Simulation summary

La4Ti3O12 [R-3, rhombohedral] / HSE / calculated band gap: 4.53 eV; vs experiment: optical gap = 3.9 eV (at an unstated temperature, from a diffuse-reflectance Tauc plot, on a powder)
ScPt3 [Pm-3m, cubic], lattice fixed to that of YPt3 / GGA-PBEsol / calculated band gap: 0.00 eV
PbTiO2S [P4/mmm, tetragonal] / PBE+U / calculated band gap: 0.53 eV
Na3PS4 (sodium tetrathiophosphate) [P-421c, tetragonal], at 3 gigapascals / LDA / calculated band gap: 1.84 eV; vs experiment: Na3PS4 (P-421c) at ambient pressure: band gap = 4.05 eV (powder, UV-vis diffuse reflectance)